Simulation summary

Compound, Case, Method, Result, expt.
EuGe2-type barium silicide(11-20) surface, 6.1-Å-thick slab, r²SCAN, specific surface energy 0.58 J/m2, -
β-gallium monoselenide, "two-dimensional structure, 1-layer", HSE06@PBE, calculated energy band gap 2.86 eV, "GaSe (P63/mmc): optical gap = 3.3 eV (nanostructure, 1 layer, cathodoluminescence)"